Computed values

Compound, Space group, Theory, Remark, Result, experiment
chalcopyrite copper iron sulfide, -, PBE+D3, D3 may have made this false, spin moment of Fe 2.79 μB, "ordered moment = 3.85 μB (chalcopyrite, tetragonal, for Fe, powder neutron diffraction)"
Mn₃Sn, "P6₃/mmc, #194", AM05, -, spin moment of Mn 1.81 μB, "ordered moment = 3 μB (hexagonal, AB-stacked breathing kagome, for Mn, neutron diffraction)"
AuSe (gold monoselenide), "C2/m, #12", r²SCAN, -, volume 25 Å³/atom, volume = 23.02 Å³/atom (diffraction)
La₄FeSb₂Se₁₀, "Pbcm, #57", r2SCANh, -, formation energy -1.6 eV/atom, -